Computed values

Q: What does Vashishta (force field) give for wurtzite indium monophosphide?
A: The V/N is 26 Å³ per atom.
Experiment gives InP (F-43m) a volume of 25.41 Å³/atom (diffraction).

Q: What does PBEsol give for tetragonal Nb2 Ni1 Ru1 (space group P4/mmm, #123)?
A: The V/N is 15 Å³ per atom.